At the PET-OMat-S (machine-learned potential) level, rhombohedral GdAlO₃ (R3̄c, rhombohedral) shows a V/N of 11 Å³/atom. As measured, GdAlO3 (Pnma) has a volume of 10.38 Å³/atom (295 K, diffraction).